- monoclinic ZrTi2NiSi4 (space group Pm), (001) in-plane biaxial strain of -2.4%: LDA volume 14.7 Å^3/atom
- orthorhombic Sr2Pd2Al (space group Fdd2), (001) in-plane biaxial strain of -1%: r²SCAN volume 24.5 Å^3/atom [expt.: unstrained Sr2Pd2Al (Fdd2): volume = 24.52 Å³/atom (293 K, diffraction)]